Calculations on β-magnesium molybdate with r2SCAN+rVV10 yield a cell volume per atom of 13.2 Å^3/atom. Measurements on it find a volume of 13.23 Å³/atom (293 K, diffraction).